Simulation summary

At the r²SCAN level, triclinic Nb3Sc11O24 (P1, triclinic) shows a V/N of 11.4 A^3/atom.

At the r²SCAN level, hexagonal Ti4B2C2O (P63/mmc, hexagonal) shows a V/N of 9.5 A^3/atom.

At the r2SCANh level, Zn8Se7S (F-43m) shows a V/N of 22.3 A^3/atom.

At the r2SCAN+rVV10 level, monoclinic W3O13P2 (P21/c, monoclinic) shows a V/N of 13.8 A^3/atom. As measured, W3O13P2 (Pnma) has a volume of 13.77 Å³/atom (diffraction).